Simulation summary

formula & space group & system & method & remark & result & experimental value \\
\hline
BaMg6Ag4 & No. 187 & aluminum substitutional on magnesium (Al_Mg) (11-fold site), substitution level 1/18 & HSE06 & - & electronic DOS in a window of about ±0.4 eV centered on the Fermi energy 0.465 states/eV per atom & - \\
Ta2W2S3Se5 & P3m1 & - & optB88-vdW & - & electronic DOS in a window of about ±0.4 eV centered on the Fermi energy 0.351 states/eV per atom & - \\
Ca2Pd3Si & No. 166 & - & r2SCAN+SOC & - & electronic DOS in a window of about ±0.4 eV centered on the Fermi energy 0.344 states/eV per atom & - \\
SrAu2AgZn2 & No. 164 & neutral gold on the silver site (Au_Ag), 36-atom supercell & BLYP & doubtful & electronic DOS in a window of about ±0.4 eV centered on the Fermi energy 0.397 states/eV per atom & - \\
NiPd2Si4 & C2/m & - & r2SCAN-L & - & electronic DOS in a window of about ±0.4 eV centered on the Fermi energy 0.317 states/eV per atom & - \\
Zr5Sn3P & No. 193 & - & PBEsol & - & electronic DOS in a window of about ±0.4 eV centered on the Fermi energy 0.510 states/eV per atom & - \\
ScCo4Zn & No. 216 & - & PBEsol & - & electronic DOS in a window of about ±0.4 eV centered on the Fermi energy 1.158 states/eV per atom; spin polarization around the Fermi energy -54.63 %; maximum local spin moment 1.199 μB & - \\
Ti5GeSi2 & No. 69 & - & r2SCAN & - & electronic DOS in a window of about ±0.4 eV centered on the Fermi energy 0.968 states/eV per atom & - \\
NbMo11Al4 & No. 121 & neutral niobium on the molybdenum site (Nb_Mo) (site 1 of 3), 32-atom supercell & HSE06 & - & electronic DOS in a window of about ±0.4 eV centered on the Fermi energy 0.295 states/eV per atom & - \\
Fe3Co2 & No. 139 & neutral cobalt on the iron site (Co_Fe) (next to 8 Co), 25-atom supercell & r2SCAN & - & electronic DOS in a window of about ±0.4 eV centered on the Fermi energy 0.493 states/eV per atom; spin polarization around the Fermi energy -47.93 %; net magnetic moment of the simulation cell (spin only) 60.59 μB; maximum local spin moment 3.054 μB & - \\
Mg2TaPd9 & No. 123 & cadmium substitutional on magnesium (Cd_Mg), substitution level 1/8 & rev-vdW-DF2 & - & electronic DOS in a window of about ±0.4 eV centered on the Fermi energy 0.702 states/eV per atom & - \\
Ba3Ta4O12 & No. 229 & - & LDA & - & electronic DOS in a window of about ±0.4 eV centered on the Fermi energy 0.173 states/eV per atom & - \\
TaWMo2N4 & No. 5 & neutral tungsten on the molybdenum site (W_Mo) (site 2 of 2), 24-atom supercell & HSE06 & - & electronic DOS in a window of about ±0.4 eV centered on the Fermi energy 0.416 states/eV per atom & - \\
Sc2Zn3In3 & No. 47 & niobium substitutional on scandium (Nb_Sc), substitution level 1/8 & HISS & - & electronic DOS in a window of about ±0.4 eV centered on the Fermi energy 0.316 states/eV per atom & - \\
In4BiTe3 & No. 139 & neutral tellurium vacancy defect (Vac_Te) (site 2 of 2), 32-atom supercell & PBEsol & - & electronic DOS in a window of about ±0.4 eV centered on the Fermi energy 0.378 states/eV per atom & - \\
TaVPt4Ni2 & No. 21 & - & r2SCAN & - & electronic DOS in a window of about ±0.4 eV centered on the Fermi energy 0.674 states/eV per atom; spin polarization around the Fermi energy 30.94 %; maximum local spin moment 1.227 μB; alloy formation enthalpy from the I-4m2 parent compounds TaPt2Ni and VPt2Ni -1.203 meV/atom & - \\
Pd14ZnAs & Amm2 & neutral Zn-on-Pd antisite (site 1 of 7), 32-atom cell & r2SCAN+D3(BJ) & - & electronic DOS in a window of about ±0.4 eV centered on the Fermi energy 0.936 states/eV per atom & - \\
Ca6VO8 & No. 139 & neutral interstitial calcium (Ca_i), 30-atom supercell & r2SCAN & doubtful: the average over energy may be far from the value at the Fermi level itself, and can even change the other way & electronic DOS in a window of about ±0.4 eV centered on the Fermi energy 0.158 states/eV per atom & - \\
SrPd2GeP & I4mm & Pt substituting for Pd, 1 in 10 & HSE06 & - & electronic DOS in a window of about ±0.4 eV centered on the Fermi energy 0.344 states/eV per atom & - \\
Fe5Si3 & No. 193 & niobium substitutional on iron (Nb_Fe) (8-fold site), substitution level 1/20 & PBEsol & - & electronic DOS in a window of about ±0.4 eV centered on the Fermi energy 0.895 states/eV per atom; spin polarization around the Fermi energy -27.00 %; net magnetic moment of the simulation cell (spin only) 26.38 μB; maximum local spin moment 1.778 μB & - \\
AuCu I & - & silver substitutional on gold (Ag_Au), dopant: Ag, 12.5% & PBEsol & - & electronic DOS in a window of about ±0.4 eV centered on the Fermi energy 0.286 states/eV per atom & - \\
Fe3Si & P63/mmc & - & PBEsol & - & electronic DOS in a window of about ±0.4 eV centered on the Fermi energy 1.137 states/eV per atom; spin polarization around the Fermi energy -14.49 %; maximum local spin moment 1.520 μB & Fe3Si (Fm-3m): ordered moment 2.2 μB (for Fe) \\
Hf4IrAu & No. 123 & indium substitutional on gold (In_Au), dopant: In, 25% & rMS-RPBEl & - & electronic DOS in a window of about ±0.4 eV centered on the Fermi energy 0.586 states/eV per atom & - \\
Fe2Pt5Ni3 & P4/mmm & - & HSE12s & - & electronic DOS in a window of about ±0.4 eV centered on the Fermi energy 0.265 states/eV per atom; spin polarization around the Fermi energy -29.40 %; maximum local spin moment 3.606 μB & - \\